the half-Heusler ZrPdGe(100) surface was studied in r²SCAN+rVV10, where its workfunction equals 3.81 eV.
Within GGA-PBEsol, the LaCoSi(001) surface in P4/nmm is found to have a workfunction of 2.16 eV. As measured, LaCoSi (P4/nmm) has a work function of 2.7 eV.
Within r²SCAN, the (001) surface of Ti3V2N6 in P21/m is found to have a workfunction of 6.11 eV.
Within r²SCAN+rVV10, the (103) surface of Hf4AgHg in P4/mmm is found to have a workfunction of 4.35 eV.
Within GGA-PBEsol, the (203) surface of ZnSc11N12 in Cmmm is found to have a workfunction of 4.22 eV.
the Rh2MnPb(331) surface in Fm-3m was studied in r²SCAN, where its workfunction equals 4.18 eV.
Within r²SCAN+rVV10, the Nb3V2Ge3C(11-20) surface in P63/mcm is found to have a workfunction of 4.56 eV.
Within r²SCAN, the Fe3Al4(100) surface in C2/m is found to have a workfunction of 4.15 eV.
Within r²SCAN, the Ac3O4(01-13) surface in P-3m1 is found to have a workfunction of 1.91 eV.
Within r²SCAN, the GdNi4Al(221) surface in Cmmm is found to have a workfunction of 3.84 eV.
the TiAu12(111) surface in Im-3 was studied in r²SCAN, where its workfunction equals 5.13 eV.
the Lu3Pd(011) surface in Pnma was studied in r²SCAN+rVV10, where its workfunction equals 3.41 eV.
The (310) surface of Hf5N4 in I4/m was studied in r²SCAN, where its workfunction equals 2.79 eV.
the V8O15(-111) surface in P-1 was studied in r²SCAN, where its workfunction equals 5.49 eV.
The (101) surface of CaYPt in Pnma was studied in r²SCAN, where its workfunction equals 2.96 eV.
The (001) surface of ScHfSb in I4/mmm was studied in r²SCAN, where its workfunction equals 2.84 eV.